Simulation summary

When BaLaNiO6Sb [Cm, #8] is calculated with CHGNet 0.3.0 (machine-learned potential) (remark: without LO-TO splitting), the highest phonon wavenumber at q = 0 (without LO–TO splitting) is 646 cm^-1. When α-Li3N (+2.4% (0001) biaxial strain) is calculated with PBEsol (remark: without LO-TO splitting), the highest phonon wavenumber at q = 0 (without LO–TO splitting) is 698 cm^-1. We ran HSE06 on Cu2HfP2 [P-3m1, #164] (remark: without LO-TO splitting) and found that its highest phonon wavenumber at q = 0 (without LO–TO splitting) is 351 cm^-1. When ZrNbMn2 [P4/mmm] is calculated with SevenNet-0 (machine-learned potential) (remark: without LO-TO splitting), the highest phonon wavenumber at q = 0 (without LO–TO splitting) is 219 cm^-1. When AlTi4W5 [P4/mmm] is calculated with HSE06 (remark: without LO-TO splitting), the highest phonon wavenumber at q = 0 (without LO–TO splitting) is 357 cm^-1. We ran PET-OMat-S (machine-learned potential) on Ru2CoCu5 [P3m1] (remark: without LO-TO splitting) and found that its highest phonon wavenumber at q = 0 (without LO–TO splitting) is 270 cm^-1. When CdHgSTe [R3m, #160] is calculated with PBEsol (remark: without LO-TO splitting), the highest phonon wavenumber at q = 0 (without LO–TO splitting) is 257 cm^-1. When Pt7W [Fm-3m, #225] is calculated with r2SCAN (remark: without LO-TO splitting), the highest phonon wavenumber at q = 0 (without LO–TO splitting) is 193 cm^-1. We ran r2SCAN on Li3PO4 [Pnma] (+2% biaxial strain in the (010) plane) (remark: without LO-TO splitting) and found that its highest phonon wavenumber at q = 0 (without LO–TO splitting) is 1141 cm^-1. Measurements on unstrained Li3PO4 (Pnma) find a highest zone-centre phonon of 1153 cm⁻¹ (powder, infrared absorption). We ran PET-OMAD-S (machine-learned potential) on SrCuGe3 [I4mm] (remark: without LO-TO splitting) and found that its highest phonon wavenumber at q = 0 (without LO–TO splitting) is 214 cm^-1. When NaAs3O4Br2 [Amm2] is calculated with PBEsol (remark: without LO-TO splitting), the highest phonon wavenumber at q = 0 (without LO–TO splitting) is 589 cm^-1. When GaIn9Pb2 [P4/mmm, #123] is calculated with PBEsol (remark: without LO-TO splitting), the highest phonon wavenumber at q = 0 (without LO–TO splitting) is 112 cm^-1. When Al3GaTi2 [R-3m, #166] is calculated with PBEsol (remark: without LO-TO splitting), the highest phonon wavenumber at q = 0 (without LO–TO splitting) is 541 cm^-1. We ran PBEsol on Fr2H4Pt [I4/mmm, #139] (remark: without LO-TO splitting) and found that its highest phonon wavenumber at q = 0 (without LO–TO splitting) is 2051 cm^-1. When AgSi2Ti [P4/nmm, #129] is calculated with PET-OMat-S (machine-learned potential) (remark: without LO-TO splitting), the highest phonon wavenumber at q = 0 (without LO–TO splitting) is 304 cm^-1. We ran PBEsol on GaO4Sb [Pnc2, #30] (remark: doubtful: two programs disagree under PBEsol; without LO-TO splitting) and found that its highest phonon wavenumber at q = 0 (without LO–TO splitting) is 758 cm^-1.